Simulation summary

Within r2SCAN, GaAl3N2Sb2 (P3m1) is found to have a density of states within about 0.2 eV of the Fermi energy of 0.212 states/eV per atom.

Within PBEsol, RhPtZnCd (Pmmm) is found to have a density of states within about 0.2 eV of the Fermi energy of 0.278 states/eV per atom, a Hill shear modulus of 54.59 GPa, a polycrystalline Young's modulus (Hill) of 148.8 GPa, an intraband plasma frequency ωp (isotropic average) of 5.321 eV, a direction-averaged resistivity scaling figure of merit (ρ0λ) of 14.63 10⁻¹⁶ Ω m² and a Hill-averaged Poisson ratio of 0.362.

YZrCu2Al2 (P-6m2) (using the YZrCu2Ga2 cell parameters) was studied in SOGGA11, where its density of states within about 0.2 eV of the Fermi energy equals 0.864 states/eV per atom.

Within r2SCAN, BaAg4Sb2 (R-3m) is found to have a density of states within about 0.2 eV of the Fermi energy of 0.128 states/eV per atom, an elastic modulus C11 of 108.4 GPa, an elastic modulus C12 of 48.17 GPa, an elastic modulus C13 of 28.79 GPa, an elastic modulus C33 of 83.75 GPa and an elastic modulus C44 of 3.86 GPa.

Ca2LaS3 (P-3m1) was studied in r2SCAN+SOC, where its density of states within about 0.2 eV of the Fermi energy equals 0.272 states/eV per atom.

Within SOGGA, Ni2Ga2Al (P-3m1) (+1% isotropic strain within the (0001) plane) is found to have a density of states within about 0.2 eV of the Fermi energy of 0.278 states/eV per atom and an average in-plane normal stress (+ tensile, − compressive) of 3.126 GPa.

Within PBEsol, TiVGe (P4/nmm) (shear strain of +3.6% between the [001] and [110] directions) is found to have a density of states within about 0.2 eV of the Fermi energy of 0.545 states/eV per atom, an intraband plasma frequency ωp (isotropic average) of 3.738 eV, a direction-averaged resistivity scaling figure of merit (ρ0λ) of 13.74 10⁻¹⁶ Ω m², a strain energy per atom of 5.441 meV/atom and a stress in shear of 3.289 GPa.

Within r2SCAN, Fe2P (I4/mcm) is found to have a density of states within about 0.2 eV of the Fermi energy of 0.922 states/eV per atom, a spin polarisation near the Fermi level of -55.68 % and a largest atomic spin magnetic moment of 2.251 μ_B. When Fe2P (P-62m) is measured, the ordered moment is 0.92 μB (single crystal, for Fe, 77 K, polarized neutron diffraction at liquid-nitrogen temperature).

Within PBEsol, Nb2Ni (P63/mmc) is found to have a density of states within about 0.2 eV of the Fermi energy of 1.337 states/eV per atom, a Hill shear modulus of 44.17 GPa, a polycrystalline Young's modulus (Hill) of 123.2 GPa, a Hill-averaged Poisson ratio of 0.395, a longitudinal sound speed in the polycrystalline material of 5.345 km s⁻¹ and a transverse sound velocity vt of the polycrystalline aggregate of 2.225 km s⁻¹.

GeSi8C (R3m) (at 8 GPa) was studied in GFN1-xTB (tight binding), where its density of states within about 0.2 eV of the Fermi energy equals 0.068 states/eV per atom.

Within HSE12s, NbIrLi (P-62m) (using the NbIrZn cell parameters) (remark: doubtful) is found to have a density of states within about 0.2 eV of the Fermi energy of 0.673 states/eV per atom.

Mo2MnS2Se4 (P3m1) was studied in PBEsol+SOC (remark: not the ground state), where its density of states within about 0.2 eV of the Fermi energy equals 0.324 states/eV per atom, its largest atomic spin magnetic moment equals 2.391 μ_B and its magnitude of the largest atomic orbital magnetic moment equals 0.044 μ_B.

Within HSE06, AgGa2Ge (P4/mmm) (using the MgGa2Ge cell parameters) (remark: doubtful: the k-mesh, or the interpolation on it, may be too coarse) is found to have a density of states within about 0.2 eV of the Fermi energy of 0.305 states/eV per atom and an average Fermi velocity of 11.53 10⁵ m/s.

Within WC, Ti2Ru3Al (P4/mmm) is found to have a density of states within about 0.2 eV of the Fermi energy of 0.440 states/eV per atom.

ScGa3Se2Te4 (R3m) was studied in rVV10, where its density of states within about 0.2 eV of the Fermi energy equals 0.516 states/eV per atom.

NbPd2Al (P4/mmm) (P = 4 GPa) was studied in HISS, where its density of states within about 0.2 eV of the Fermi energy equals 0.433 states/eV per atom and its average Fermi velocity equals 6.118 10⁵ m/s.

NbIrCoAl (F-43m) was studied in r2SCAN, where its density of states within about 0.2 eV of the Fermi energy equals 0.165 states/eV per atom, its average Fermi velocity equals 1.763 10⁵ m/s, its spin polarisation near the Fermi level equals 96.24 % and its largest atomic spin magnetic moment equals 1.724 μ_B.

Within r2SCAN+SOC, La2Cu2GeSi (P4mm) is found to have a density of states within about 0.2 eV of the Fermi energy of 0.450 states/eV per atom.

Within OFR2, CuZn2Al (Pmm2) is found to have a density of states within about 0.2 eV of the Fermi energy of 0.231 states/eV per atom and an average Fermi velocity of 8.539 10⁵ m/s.

Within r2SCAN, SrZn5 (F-43m) is found to have a density of states within about 0.2 eV of the Fermi energy of 0.347 states/eV per atom.

VTa2NbC4 (Cmmm) was studied in LDA, where its density of states within about 0.2 eV of the Fermi energy equals 0.401 states/eV per atom.

Within LDA, Pd5ZnP (P4/mmm) is found to have a density of states within about 0.2 eV of the Fermi energy of 0.377 states/eV per atom.

Within r2SCAN+D3(BJ)-ATM, ZrPd2 (I4/mmm) is found to have a density of states within about 0.2 eV of the Fermi energy of 0.565 states/eV per atom and an average Fermi velocity of 3.955 10⁵ m/s.

ZnLa2N2 (I4/mmm) was studied in PBEsol, where its density of states within about 0.2 eV of the Fermi energy equals 0.380 states/eV per atom, its Hill shear modulus equals 63.90 GPa, its polycrystalline Young's modulus (Hill) equals 160.1 GPa, its elastic modulus C11 equals 179.6 GPa, its elastic modulus C12 equals 89.17 GPa and its elastic modulus C13 equals 61.44 GPa.